Relaxed structures from a DFT study of vanadium (V, which isn't a vacancy) on Nb's site in LiNbO3 (R3c)

They can include metastable forms and reference structures, such as a clean host or a free molecule. Learned potentials proposed many of the starting structures, and made any amorphous part.

A periodic cell (Li16Nb15O48V, charge -1, net moment 1 μB), relaxed in DD-RSH-CAM with forces of up to 0.21 eV/Å left:
80
Lattice="-5.1376 -8.8986 0 -10.2753 0 0 -5.1376 -2.9662 -9.2559" pbc="T T T"
Li -5.138 -2.962 -9.163
Nb -18.008 -10.372 -8.535
Nb -12.818 -10.397 -8.517
Nb -15.41 -5.913 -8.537
Nb -10.271 -5.928 -8.528
O -14.467 -10.619 -7.66
O -17.367 -8.855 -7.665
O -12.239 -8.853 -7.654
O -14.409 -7.226 -7.664
O -11.904 -6.155 -7.664
O -6.773 -6.179 -7.686
O -11.839 -2.763 -7.671
O -9.32 -10.615 -7.633
O -9.288 -7.228 -7.649
O -14.849 -4.424 -7.624
O -9.663 -4.42 -7.644
O -6.666 -2.739 -7.629
Li -15.417 -8.896 -6.981
Li -12.894 -4.427 -6.959
Li -10.291 -8.969 -6.914
Li -7.601 -4.425 -6.915
Nb -12.856 -7.408 -6.234
Nb -7.704 -7.414 -6.23
Nb -10.288 -2.949 -6.231
V -5.08 -2.946 -6.231
O -16.045 -10.332 -5.356
O -13.48 -5.881 -5.361
O -8.311 -5.892 -5.366
O -11.336 -4.233 -5.363
O -13.908 -3.188 -5.388
O -10.865 -10.326 -5.326
O -13.859 -8.701 -5.347
O -8.701 -8.697 -5.34
O -16.36 -7.63 -5.341
O -11.247 -7.626 -5.343
O -6.2 -4.179 -5.331
O -8.699 -3.167 -5.318
Li -7.732 -10.372 -4.652
Li -5.158 -5.856 -4.701
Li -7.655 -1.502 -4.688
Li -10.236 -5.936 -4.617
Nb -10.314 -8.971 -3.96
Nb -7.631 -4.424 -3.957
Nb -15.41 -8.892 -3.909
Nb -12.852 -4.465 -3.92
O -9.697 -7.398 -3.057
O -9.317 -4.711 -3.073
O -12.256 -2.926 -3.062
O -11.923 -9.137 -3.023
O -6.764 -9.124 -3.033
O -14.793 -7.389 -3.018
O -11.867 -5.735 -3.043
O -6.684 -5.744 -3.032
O -4.203 -4.678 -3.041
O -7.105 -2.925 -2.995
O -9.288 -1.29 -3.023
O -4.132 -1.294 -3.019
Li -7.74 -7.415 -2.361
Li -10.261 -3.017 -2.351
Li -12.824 -7.417 -2.306
Li -5.137 -2.969 -2.344
Nb -10.236 -5.942 -1.633
Nb -5.152 -5.929 -1.601
Nb -7.709 -1.473 -1.593
Nb -2.576 -1.478 -1.602
O -10.87 -4.415 -0.758
O -13.469 -8.856 -0.707
O -8.315 -8.869 -0.705
O -11.292 -7.207 -0.739
O -6.148 -7.22 -0.707
O -13.803 -6.153 -0.712
O -8.641 -6.173 -0.723
O -5.754 -4.412 -0.722
O -8.721 -2.763 -0.706
O -3.584 -2.772 -0.72
O -11.236 -1.717 -0.715
O -6.097 -1.701 -0.703
Li -10.293 -8.86 -0.023
Li -12.802 -4.451 -0.029
Li -7.717 -4.453 -0.02

A periodic cell (Li16Nb15O48V, charge -2, net moment 2 μB), relaxed in DD-RSH-CAM with forces of up to 0.16 eV/Å left:
80
Lattice="-5.1376 -8.8986 0 -10.2753 0 0 -5.1376 -2.9662 -9.2559" pbc="T T T"
Li -5.138 -2.961 -9.182
Nb -17.978 -10.372 -8.548
Nb -12.847 -10.384 -8.546
Nb -15.405 -5.931 -8.545
Nb -10.273 -5.931 -8.524
O -14.479 -10.608 -7.672
O -9.293 -10.615 -7.662
O -17.353 -8.855 -7.669
O -12.242 -8.853 -7.677
O -14.407 -7.236 -7.668
O -9.282 -7.234 -7.653
O -11.898 -6.152 -7.658
O -6.765 -6.178 -7.682
O -14.818 -4.442 -7.656
O -9.644 -4.424 -7.652
O -11.82 -2.768 -7.677
O -6.716 -2.742 -7.654
Li -15.411 -8.902 -6.976
Li -10.291 -8.999 -6.906
Li -12.914 -4.371 -6.893
Li -7.606 -4.431 -6.922
V -5.136 -2.965 -6.309
Nb -12.845 -7.407 -6.226
Nb -7.713 -7.416 -6.224
Nb -10.271 -2.968 -6.227
O -16.037 -10.344 -5.351
O -13.855 -8.715 -5.352
O -11.238 -7.625 -5.352
O -8.335 -5.915 -5.362
O -11.266 -4.259 -5.363
O -10.865 -10.271 -5.301
O -8.683 -8.717 -5.344
O -16.358 -7.636 -5.343
O -13.485 -5.919 -5.344
O -6.224 -4.279 -5.298
O -13.737 -3.247 -5.298
O -8.667 -3.16 -5.332
Li -12.78 -10.392 -4.701
Li -5.147 -5.874 -4.688
Li -12.882 -1.527 -4.698
Li -10.27 -5.929 -4.567
Nb -10.318 -8.998 -3.964
Nb -12.909 -4.362 -3.965
Nb -7.595 -4.433 -3.969
Nb -15.412 -8.896 -3.914
O -9.691 -7.396 -3.071
O -11.835 -5.708 -3.069
O -9.308 -4.708 -3.072
O -11.925 -9.134 -3.012
O -6.757 -9.118 -3.028
O -14.791 -7.392 -3.025
O -6.69 -5.761 -3.005
O -4.205 -4.678 -3.011
O -12.219 -2.911 -3.008
O -7.085 -2.927 -3.004
O -9.286 -1.294 -3.022
O -4.133 -1.305 -3.002
Li -7.776 -7.405 -2.356
Li -10.245 -3.04 -2.361
Li -12.785 -7.36 -2.346
Li -5.135 -2.97 -2.315
Nb -10.275 -5.927 -1.703
Nb -5.147 -5.936 -1.599
Nb -7.71 -1.471 -1.597
Nb -2.563 -1.484 -1.598
O -11.312 -7.206 -0.762
O -8.667 -6.188 -0.751
O -10.865 -4.408 -0.758
O -13.473 -8.875 -0.705
O -8.323 -8.868 -0.72
O -6.134 -7.23 -0.705
O -13.8 -6.154 -0.713
O -5.754 -4.417 -0.713
O -8.715 -2.775 -0.722
O -3.578 -2.774 -0.712
O -11.231 -1.693 -0.696
O -6.094 -1.71 -0.704
Li -10.295 -8.839 -0.037
Li -12.788 -4.457 -0.037
Li -7.734 -4.482 -0.033

A periodic cell (Li16Nb15O48V, charge -3, net moment 1 μB), relaxed in DD-RSH-CAM with forces of up to 0.18 eV/Å left:
80
Lattice="-5.1376 -8.8986 0 -10.2753 0 0 -5.1376 -2.9662 -9.2559" pbc="T T T"
Li -17.876 -7.453 -9.23
Li -15.37 -2.986 -9.148
Nb -18.015 -10.464 -8.566
Nb -15.313 -5.941 -8.556
Nb -12.826 -10.395 -8.532
Nb -10.27 -5.936 -8.519
O -14.465 -10.619 -7.662
O -17.365 -8.876 -7.669
O -12.219 -8.87 -7.656
O -9.282 -7.236 -7.652
O -6.75 -6.218 -7.685
O -9.306 -10.625 -7.605
O -14.388 -7.271 -7.627
O -11.892 -6.167 -7.648
O -14.804 -4.455 -7.603
O -9.636 -4.431 -7.641
O -11.801 -2.785 -7.64
O -6.714 -2.761 -7.639
Li -15.433 -8.93 -6.983
Li -10.255 -9.026 -6.87
Li -7.555 -4.485 -6.913
Li -12.922 -4.376 -6.857
Nb -7.655 -7.439 -6.276
V -5.127 -2.978 -6.287
Nb -12.826 -7.424 -6.209
Nb -10.251 -2.986 -6.212
O -8.673 -8.717 -5.355
O -11.207 -7.621 -5.351
O -8.289 -5.935 -5.374
O -16.011 -10.363 -5.333
O -10.853 -10.287 -5.296
O -13.817 -8.737 -5.323
O -16.324 -7.672 -5.338
O -13.46 -5.933 -5.324
O -11.235 -4.278 -5.333
O -6.185 -4.295 -5.296
O -13.704 -3.264 -5.271
O -8.64 -3.176 -5.329
Li -5.129 -5.88 -4.678
Li -12.863 -1.525 -4.706
Li -7.596 -1.506 -4.702
Li -10.227 -5.952 -4.551
Nb -10.266 -8.988 -3.972
Nb -7.582 -4.473 -3.97
Nb -15.39 -8.905 -3.899
Nb -12.877 -4.372 -3.94
O -9.644 -7.394 -3.059
O -11.815 -5.736 -3.05
O -9.29 -4.719 -3.069
O -11.88 -9.099 -3.039
O -6.729 -9.133 -3.012
O -14.765 -7.404 -3.008
O -6.66 -5.795 -3.007
O -4.179 -4.69 -2.993
O -7.064 -2.989 -2.99
O -12.185 -2.933 -2.975
O -9.261 -1.306 -3.012
O -4.099 -1.311 -3.002
Li -12.756 -7.382 -2.304
Li -7.767 -7.408 -2.32
Li -10.189 -3.073 -2.291
Li -5.116 -2.981 -2.284
Nb -10.26 -5.947 -1.68
Nb -7.638 -1.469 -1.659
Nb -5.128 -5.946 -1.583
Nb -2.543 -1.497 -1.578
O -8.314 -8.869 -0.712
O -11.266 -7.227 -0.746
O -6.117 -7.24 -0.687
O -8.635 -6.188 -0.735
O -13.788 -6.137 -0.698
O -10.865 -4.438 -0.749
O -5.753 -4.426 -0.708
O -8.783 -2.797 -0.656
O -3.566 -2.785 -0.707
O -11.237 -1.688 -0.655
O -6.054 -1.724 -0.692
O -13.48 -8.81 -0.626
Li -10.27 -8.857 -0.008
Li -7.732 -4.471 -0.031

A periodic cell (Li16Nb15O48V, charge +1, net moment 1 μB), relaxed in DD-RSH-CAM:
80
Lattice="-5.1376 -8.8986 0 -10.2753 0 0 -5.1376 -2.9662 -9.2559" pbc="T T T"
Li -12.838 -7.407 -9.241
Nb -17.786 -10.365 -8.691
Nb -12.79 -10.408 -8.512
Nb -15.406 -5.891 -8.511
Nb -10.286 -5.931 -8.538
O -14.437 -10.645 -7.663
O -17.382 -8.895 -7.666
O -12.229 -8.86 -7.655
O -14.398 -7.215 -7.65
O -9.268 -7.212 -7.658
O -11.901 -6.167 -7.66
O -6.77 -6.186 -7.656
O -9.668 -4.413 -7.663
O -11.845 -2.764 -7.66
O -9.336 -10.545 -7.555
O -14.859 -4.391 -7.647
O -6.605 -2.734 -7.627
Li -12.92 -4.414 -6.966
Li -7.679 -4.444 -6.972
Li -15.382 -8.899 -6.93
Li -10.29 -8.86 -6.938
Nb -12.863 -7.419 -6.241
Nb -7.713 -7.408 -6.233
Nb -10.274 -2.965 -6.23
V -5.199 -2.981 -6.107
O -10.887 -10.495 -5.352
O -16.018 -10.345 -5.361
O -13.869 -8.702 -5.354
O -8.752 -8.716 -5.373
O -11.234 -7.693 -5.35
O -13.453 -5.889 -5.352
O -11.332 -4.235 -5.36
O -6.11 -4.197 -5.363
O -13.952 -3.171 -5.42
O -16.379 -7.657 -5.348
O -8.301 -5.889 -5.342
O -8.664 -3.217 -5.332
Li -7.726 -10.371 -4.66
Li -10.296 -5.94 -4.706
Li -15.391 -5.943 -4.643
Li -7.734 -1.489 -4.629
Nb -15.422 -8.9 -3.913
Nb -10.261 -8.872 -3.907
Nb -12.838 -4.485 -3.915
Nb -7.709 -4.444 -3.91
O -11.898 -9.149 -3.051
O -12.263 -2.93 -3.076
O -6.765 -9.137 -3.038
O -14.809 -7.379 -3.043
O -9.657 -7.386 -3.031
O -11.847 -5.749 -3.034
O -6.704 -5.73 -3.041
O -9.347 -4.681 -3.021
O -4.197 -4.694 -3.049
O -7.11 -2.943 -3.024
O -9.269 -1.284 -3.029
O -4.134 -1.287 -3.04
Li -12.856 -7.429 -2.442
Li -7.674 -7.444 -2.313
Li -5.135 -2.968 -2.348
Li -10.299 -2.916 -2.328
Nb -10.204 -5.859 -1.619
Nb -5.132 -5.929 -1.597
Nb -7.716 -1.478 -1.591
Nb -2.582 -1.497 -1.618
O -13.486 -8.863 -0.69
O -8.281 -8.869 -0.713
O -11.254 -7.261 -0.733
O -6.134 -7.228 -0.712
O -13.789 -6.174 -0.711
O -8.648 -6.151 -0.713
O -10.902 -4.445 -0.712
O -5.747 -4.42 -0.721
O -8.727 -2.765 -0.711
O -3.598 -2.77 -0.732
O -11.234 -1.76 -0.736
O -6.099 -1.706 -0.714
Li -2.587 -4.408 -0.006
Li -10.319 -0.095 -0.031
Li -5.035 -0.05 -0.028

A periodic cell (Li16Nb15O48V, charge -4), relaxed in DD-RSH-CAM:
80
Lattice="-5.1376 -8.8986 0 -10.2753 0 0 -5.1376 -2.9662 -9.2559" pbc="T T T"
Li -5.116 -2.946 -9.171
Nb -18.043 -10.443 -8.572
Nb -12.822 -10.42 -8.601
Nb -10.279 -5.969 -8.595
Nb -15.334 -5.921 -8.567
O -14.491 -10.604 -7.663
O -17.379 -8.861 -7.676
O -9.302 -7.233 -7.66
O -6.779 -6.201 -7.704
O -9.338 -10.594 -7.617
O -12.285 -8.866 -7.621
O -14.437 -7.256 -7.627
O -11.927 -6.143 -7.645
O -14.812 -4.44 -7.614
O -9.694 -4.427 -7.617
O -11.847 -2.769 -7.643
O -6.725 -2.763 -7.648
Li -15.433 -8.936 -7.008
Li -10.309 -9.014 -6.899
Li -7.605 -4.485 -6.948
Li -12.912 -4.391 -6.912
Nb -12.801 -7.403 -6.28
Nb -7.683 -7.425 -6.285
Nb -10.224 -2.98 -6.28
V -5.153 -2.961 -6.296
O -8.687 -8.71 -5.36
O -11.214 -7.607 -5.361
O -8.322 -5.923 -5.389
O -16.025 -10.337 -5.344
O -10.886 -10.272 -5.305
O -13.852 -8.664 -5.284
O -16.359 -7.637 -5.342
O -13.475 -5.902 -5.329
O -6.203 -4.295 -5.306
O -11.26 -4.208 -5.303
O -13.754 -3.229 -5.283
O -8.643 -3.158 -5.337
Li -17.992 -10.414 -4.734
Li -12.764 -10.367 -4.725
Li -15.414 -5.892 -4.724
Li -10.244 -5.917 -4.571
Nb -10.293 -8.969 -3.98
Nb -15.386 -8.93 -3.966
Nb -7.602 -4.454 -3.977
Nb -12.892 -4.399 -4.02
O -11.908 -9.072 -3.05
O -9.658 -7.382 -3.071
O -11.837 -5.735 -3.059
O -9.317 -4.702 -3.089
O -6.763 -9.121 -3.018
O -14.83 -7.414 -2.969
O -6.706 -5.779 -3.01
O -4.21 -4.674 -2.993
O -7.067 -2.98 -2.998
O -12.246 -2.929 -2.954
O -9.275 -1.314 -3.027
O -4.147 -1.29 -3.004
Li -12.795 -7.382 -2.33
Li -7.766 -7.412 -2.349
Li -10.236 -3.07 -2.331
Li -5.113 -2.978 -2.308
Nb -10.296 -5.937 -1.688
Nb -5.095 -5.927 -1.659
Nb -7.666 -1.457 -1.663
Nb -2.516 -1.485 -1.649
O -11.284 -7.23 -0.757
O -10.901 -4.423 -0.765
O -8.33 -8.843 -0.721
O -8.676 -6.155 -0.744
O -13.788 -6.117 -0.709
O -5.774 -4.387 -0.703
O -8.803 -2.807 -0.662
O -3.596 -2.723 -0.682
O -11.242 -1.672 -0.67
O -6.089 -1.678 -0.693
O -13.514 -8.79 -0.625
O -6.154 -7.161 -0.639
Li -7.728 -4.475 -0.072
Li -10.262 -8.863 -0.037
Li -12.767 -4.446 -0.005

A periodic cell (Li16Nb15O48V, charge +4), relaxed in HSE06 with forces of up to 0.39 eV/Å left:
80
Lattice="-5.1376 -8.8986 0 -10.2753 0 0 -5.1376 -2.9662 -9.2559" pbc="T T T"
Li -10.174 -3.07 -9.253
Li -7.782 -7.415 -9.204
Li -12.804 -7.326 -9.216
Nb -17.76 -10.339 -8.654
Nb -12.913 -10.313 -8.575
Nb -15.445 -6.013 -8.601
Nb -10.276 -5.945 -8.572
O -14.515 -10.602 -7.652
O -11.923 -6.219 -7.653
O -9.359 -10.44 -7.551
O -12.18 -8.939 -7.564
O -17.271 -8.828 -7.645
O -14.403 -7.243 -7.639
O -9.226 -7.216 -7.643
O -6.77 -6.078 -7.639
O -14.762 -4.361 -7.591
O -9.745 -4.384 -7.64
O -6.855 -2.988 -7.562
O -11.972 -2.814 -7.567
Li -12.786 -4.546 -7.062
Li -10.286 -8.722 -6.995
Li -15.38 -8.891 -6.874
Li -7.977 -4.589 -6.939
V -5.541 -3.384 -6.593
Nb -12.853 -7.408 -6.198
Nb -7.651 -7.411 -6.223
Nb -10.33 -2.947 -6.194
O -4.038 -2.106 -6.24
O -10.407 -10.686 -5.587
O -8.343 -5.85 -5.35
O -6.094 -4.365 -5.387
O -16.086 -10.303 -5.33
O -13.842 -8.748 -5.33
O -8.691 -8.682 -5.297
O -11.174 -7.684 -5.329
O -16.294 -7.575 -5.316
O -13.475 -5.821 -5.327
O -11.395 -4.273 -5.305
O -8.683 -3.202 -5.313
Li -10.256 -5.931 -4.946
Li -15.355 -5.952 -4.553
Li -7.616 -10.229 -4.496
Li -7.899 -1.509 -4.499
Nb -15.404 -8.869 -3.903
Nb -10.172 -8.81 -3.852
Nb -7.764 -4.488 -3.877
Nb -12.753 -4.624 -3.781
O -11.874 -9.181 -3.133
O -4.219 -4.662 -3.057
O -12.228 -2.957 -3.081
O -7.055 -2.936 -3.085
O -4.094 -1.347 -3.064
O -6.769 -9.116 -3.006
O -14.751 -7.358 -2.982
O -6.733 -5.783 -3.001
O -9.422 -4.637 -2.968
O -9.262 -1.308 -3.011
O -9.536 -7.358 -2.918
O -11.854 -5.94 -2.875
Li -12.881 -7.58 -2.385
Li -5.125 -2.978 -2.411
Li -10.304 -2.866 -2.392
Li -7.607 -7.472 -2.316
Nb -10.201 -5.891 -1.581
Nb -5.142 -5.93 -1.568
Nb -7.662 -1.508 -1.613
Nb -2.584 -1.515 -1.591
O -13.417 -8.824 -0.757
O -8.33 -8.865 -0.698
O -6.136 -7.285 -0.669
O -10.97 -4.434 -0.656
O -5.813 -4.409 -0.71
O -8.686 -2.791 -0.677
O -3.559 -2.846 -0.704
O -11.163 -1.72 -0.746
O -6.014 -1.692 -0.736
O -11.138 -7.315 -0.642
O -13.796 -6.163 -0.602
O -8.583 -6.07 -0.622
Li -15.351 -8.927 -0.498

A periodic cell (Li16Nb15O48V, charge +3, atomic moments summing to 0.8 μB), relaxed in HSE06 with forces of up to 0.37 eV/Å left:
80
Lattice="-5.1376 -8.8986 0 -10.2753 0 0 -5.1376 -2.9662 -9.2559" pbc="T T T"
Li -7.733 -7.391 -9.209
Li -12.818 -7.32 -9.222
Li -10.158 -3.097 -9.24
Nb -17.645 -10.352 -8.753
Nb -12.893 -10.296 -8.579
Nb -10.271 -5.956 -8.552
Nb -15.428 -5.871 -8.503
O -14.485 -10.58 -7.653
O -17.295 -8.88 -7.654
O -9.278 -7.284 -7.652
O -11.94 -6.161 -7.668
O -6.822 -6.148 -7.66
O -11.809 -2.848 -7.695
O -12.186 -8.873 -7.603
O -14.419 -7.231 -7.635
O -9.65 -4.418 -7.647
O -14.873 -4.332 -7.588
O -6.771 -2.868 -7.609
O -9.141 -10.731 -7.311
Li -12.843 -4.482 -7.09
Li -7.843 -4.548 -6.975
Li -15.387 -8.876 -6.874
Li -10.336 -8.739 -6.839
V -5.599 -3.002 -6.327
Nb -12.881 -7.371 -6.223
Nb -7.695 -7.425 -6.235
Nb -10.306 -2.97 -6.215
O -13.939 -2.474 -6.212
O -11.004 -10.507 -5.428
O -16.064 -10.321 -5.35
O -8.763 -8.751 -5.371
O -13.506 -5.777 -5.351
O -13.856 -8.715 -5.337
O -16.338 -7.608 -5.327
O -11.22 -7.631 -5.325
O -8.338 -5.876 -5.344
O -11.381 -4.268 -5.324
O -6.113 -4.264 -5.342
O -8.653 -3.199 -5.331
Li -10.232 -5.959 -4.783
Li -7.63 -10.241 -4.556
Li -15.384 -5.939 -4.591
Li -7.78 -1.484 -4.582
Nb -15.407 -8.888 -3.908
Nb -10.248 -8.86 -3.891
Nb -7.722 -4.463 -3.898
Nb -12.76 -4.615 -3.806
O -4.213 -4.655 -3.052
O -12.237 -2.943 -3.111
O -4.141 -1.365 -3.075
O -11.923 -9.133 -3.05
O -6.795 -9.117 -3.042
O -14.754 -7.354 -3.016
O -9.576 -7.378 -3.01
O -6.721 -5.779 -3.011
O -9.424 -4.629 -3.03
O -7.075 -2.943 -3.021
O -9.273 -1.317 -3.013
O -11.853 -5.921 -2.907
Li -12.895 -7.539 -2.413
Li -7.655 -7.474 -2.358
Li -5.14 -2.99 -2.347
Li -10.306 -2.869 -2.332
Nb -5.124 -5.952 -1.569
Nb -10.167 -5.82 -1.627
Nb -7.696 -1.489 -1.591
Nb -2.597 -1.507 -1.62
O -8.325 -8.855 -0.72
O -13.48 -8.83 -0.675
O -11.082 -7.344 -0.719
O -6.093 -7.295 -0.66
O -8.547 -6.069 -0.687
O -10.95 -4.456 -0.677
O -5.798 -4.422 -0.72
O -8.723 -2.787 -0.68
O -3.578 -2.836 -0.721
O -11.2 -1.74 -0.75
O -6.048 -1.7 -0.718
O -13.756 -6.18 -0.622
Li -10.282 -0.083 -0.177

A periodic cell (Li16Nb15O48V, charge +2), relaxed in HSE06 with forces of up to 0.21 eV/Å left:
80
Lattice="-5.1376 -8.8986 0 -10.2753 0 0 -5.1376 -2.9662 -9.2559" pbc="T T T"
Li -7.737 -7.396 -9.219
Li -12.826 -7.347 -9.225
Li -10.192 -3.06 -9.247
Nb -17.752 -10.382 -8.658
Nb -12.857 -10.323 -8.56
Nb -15.42 -5.899 -8.528
Nb -10.276 -5.945 -8.547
O -14.465 -10.589 -7.65
O -9.285 -7.283 -7.656
O -6.833 -6.156 -7.678
O -11.943 -6.131 -7.669
O -14.871 -4.394 -7.658
O -11.787 -2.86 -7.689
O -17.294 -8.884 -7.639
O -12.171 -8.856 -7.622
O -14.409 -7.262 -7.649
O -9.615 -4.418 -7.649
O -6.678 -2.808 -7.625
O -9.171 -10.732 -7.307
Li -7.759 -4.502 -6.988
Li -12.938 -4.406 -7.022
Li -15.379 -8.884 -6.894
Li -10.264 -8.833 -6.861
V -5.487 -2.893 -6.276
Nb -12.871 -7.373 -6.242
Nb -7.69 -7.41 -6.244
Nb -10.288 -2.977 -6.219
O -13.921 -2.565 -6.112
O -11.051 -10.429 -5.393
O -16.054 -10.329 -5.364
O -8.761 -8.713 -5.358
O -8.314 -5.851 -5.353
O -13.506 -5.772 -5.367
O -13.852 -8.705 -5.342
O -16.331 -7.603 -5.334
O -11.216 -7.616 -5.329
O -11.342 -4.28 -5.317
O -6.036 -4.197 -5.341
O -8.626 -3.191 -5.334
Li -7.704 -10.294 -4.668
Li -10.209 -5.965 -4.726
Li -15.388 -5.915 -4.625
Li -7.787 -1.47 -4.582
Nb -15.418 -8.889 -3.913
Nb -10.269 -8.866 -3.897
Nb -7.72 -4.45 -3.902
Nb -12.767 -4.611 -3.829
O -6.809 -9.113 -3.06
O -12.243 -2.942 -3.127
O -4.16 -1.361 -3.08
O -11.935 -9.115 -3.035
O -14.751 -7.363 -3.017
O -9.592 -7.379 -3.004
O -6.708 -5.777 -3.032
O -9.398 -4.66 -3.023
O -4.208 -4.661 -3.046
O -7.064 -2.931 -3.026
O -9.279 -1.326 -3.029
O -11.857 -5.915 -2.931
Li -7.662 -7.465 -2.35
Li -12.892 -7.526 -2.343
Li -5.139 -2.987 -2.335
Li -10.304 -2.906 -2.331
Nb -10.193 -5.878 -1.592
Nb -5.136 -5.946 -1.582
Nb -7.707 -1.495 -1.59
Nb -2.597 -1.506 -1.636
O -11.206 -1.745 -0.774
O -13.503 -8.853 -0.682
O -8.329 -8.863 -0.718
O -11.175 -7.328 -0.689
O -6.111 -7.296 -0.694
O -8.564 -6.092 -0.681
O -10.973 -4.465 -0.713
O -5.801 -4.42 -0.72
O -8.725 -2.825 -0.716
O -3.587 -2.833 -0.736
O -6.054 -1.695 -0.719
O -13.784 -6.186 -0.61
Li -10.293 -0.094 -0.059

A periodic cell (Li16Nb15O48V, charge +1, atomic moments summing to 0.8 μB), relaxed in HSE06 with forces of up to 0.25 eV/Å left:
80
Lattice="-5.1376 -8.8986 0 -10.2753 0 0 -5.1376 -2.9662 -9.2559" pbc="T T T"
Li -20.469 -11.827 -9.241
Li -7.722 -7.421 -9.234
Li -10.301 -2.996 -9.25
Nb -12.947 -10.223 -8.679
Nb -18.021 -10.394 -8.513
Nb -15.418 -5.869 -8.51
Nb -10.265 -5.939 -8.543
O -14.48 -10.578 -7.669
O -12.181 -8.86 -7.662
O -17.324 -8.846 -7.659
O -9.287 -7.286 -7.663
O -14.414 -7.235 -7.656
O -11.934 -6.136 -7.669
O -6.809 -6.127 -7.656
O -9.622 -4.405 -7.662
O -11.834 -2.83 -7.663
O -9.357 -10.64 -7.644
O -14.841 -4.337 -7.611
O -6.751 -2.828 -7.563
Li -10.25 -8.968 -6.957
Li -12.86 -4.438 -6.979
Li -15.429 -8.885 -6.928
Li -7.736 -4.477 -6.899
Nb -12.854 -7.412 -6.234
Nb -7.696 -7.427 -6.249
Nb -10.282 -2.965 -6.24
V -5.109 -3.013 -6.12
O -10.899 -10.494 -5.436
O -16.074 -10.337 -5.362
O -13.851 -8.759 -5.367
O -8.723 -8.76 -5.363
O -11.191 -7.656 -5.352
O -8.332 -5.867 -5.361
O -11.302 -4.294 -5.351
O -6.031 -4.232 -5.358
O -8.603 -3.183 -5.371
O -16.329 -7.619 -5.347
O -13.495 -5.883 -5.341
O -13.856 -3.154 -5.348
Li -10.258 -5.929 -4.695
Li -7.71 -10.354 -4.641
Li -15.398 -5.945 -4.618
Li -7.706 -1.51 -4.642
Nb -15.404 -8.904 -3.922
Nb -10.246 -8.871 -3.923
Nb -7.733 -4.451 -3.913
Nb -12.852 -4.448 -3.923
O -11.924 -9.127 -3.084
O -6.796 -9.115 -3.05
O -6.701 -5.786 -3.052
O -14.759 -7.372 -3.035
O -9.603 -7.374 -3.027
O -11.856 -5.803 -3.024
O -4.224 -4.66 -3.036
O -9.371 -4.638 -3.039
O -12.19 -2.928 -3.043
O -7.047 -2.922 -3.047
O -9.273 -1.349 -3.046
O -4.136 -1.343 -3.048
Li -7.665 -7.426 -2.396
Li -12.868 -7.46 -2.315
Li -5.143 -2.97 -2.346
Li -10.266 -2.936 -2.317
Nb -10.376 -5.903 -1.617
Nb -5.134 -5.936 -1.6
Nb -7.692 -1.478 -1.624
Nb -2.58 -1.48 -1.599
O -13.47 -8.827 -0.746
O -8.368 -8.84 -0.715
O -11.247 -7.271 -0.717
O -6.137 -7.297 -0.71
O -13.764 -6.137 -0.707
O -8.612 -6.068 -0.734
O -10.956 -4.392 -0.711
O -5.809 -4.409 -0.729
O -8.728 -2.779 -0.712
O -3.568 -2.826 -0.724
O -11.201 -1.655 -0.7
O -6.051 -1.694 -0.725
Li -7.706 -4.347 -0.028

A periodic cell (Li16Nb15O48V), relaxed in HSE06 with forces of up to 0.20 eV/Å left:
80
Lattice="-5.1376 -8.8986 0 -10.2753 0 0 -5.1376 -2.9662 -9.2559" pbc="T T T"
Li -5.143 -2.969 -9.153
Nb -18.03 -10.394 -8.524
Nb -12.81 -10.409 -8.528
Nb -15.402 -5.888 -8.528
Nb -10.275 -5.929 -8.547
O -14.498 -10.59 -7.667
O -17.333 -8.854 -7.658
O -12.179 -8.85 -7.663
O -14.42 -7.264 -7.66
O -9.291 -7.275 -7.662
O -11.934 -6.127 -7.668
O -6.801 -6.13 -7.668
O -9.607 -4.411 -7.659
O -11.849 -2.827 -7.669
O -9.36 -10.633 -7.619
O -14.804 -4.384 -7.617
O -6.668 -2.787 -7.619
Li -15.412 -8.903 -6.975
Li -12.897 -4.431 -6.952
Li -7.659 -4.413 -6.952
Li -10.259 -8.947 -6.949
Nb -12.856 -7.423 -6.252
Nb -10.283 -2.952 -6.252
Nb -7.695 -7.41 -6.249
V -5.144 -2.964 -6.148
O -10.881 -10.447 -5.39
O -16.084 -10.331 -5.361
O -13.844 -8.762 -5.36
O -8.715 -8.745 -5.36
O -11.195 -7.646 -5.353
O -13.502 -5.885 -5.36
O -8.342 -5.865 -5.362
O -11.313 -4.286 -5.367
O -6.075 -4.197 -5.396
O -13.892 -3.157 -5.385
O -16.328 -7.602 -5.348
O -8.63 -3.165 -5.349
Li -15.402 -5.897 -4.66
Li -10.274 -5.925 -4.656
Li -7.695 -1.502 -4.652
Li -7.733 -10.381 -4.649
Nb -15.412 -8.895 -3.918
Nb -10.255 -8.873 -3.922
Nb -12.835 -4.476 -3.926
Nb -7.737 -4.443 -3.923
O -11.93 -9.116 -3.071
O -6.703 -5.776 -3.071
O -4.231 -4.655 -3.056
O -12.204 -2.916 -3.069
O -6.798 -9.093 -3.042
O -14.743 -7.376 -3.031
O -9.611 -7.37 -3.031
O -11.855 -5.789 -3.035
O -9.368 -4.641 -3.037
O -7.049 -2.919 -3.046
O -9.29 -1.345 -3.038
O -4.141 -1.338 -3.049
Li -5.136 -2.972 -2.353
Li -12.833 -7.433 -2.305
Li -7.694 -7.404 -2.311
Li -10.291 -2.966 -2.308
Nb -10.277 -5.93 -1.567
Nb -5.143 -5.929 -1.614
Nb -7.707 -1.479 -1.613
Nb -2.573 -1.479 -1.61
O -8.363 -8.855 -0.716
O -13.506 -8.848 -0.728
O -11.279 -7.277 -0.725
O -6.146 -7.268 -0.732
O -13.774 -6.129 -0.705
O -8.621 -6.117 -0.71
O -10.95 -4.398 -0.724
O -5.803 -4.401 -0.736
O -8.709 -2.81 -0.715
O -3.57 -2.824 -0.735
O -11.195 -1.677 -0.718
O -6.056 -1.673 -0.723
Li -10.29 -8.879 -0.002
Li -7.708 -4.452 -0.011
Li -12.836 -4.447 -0.005
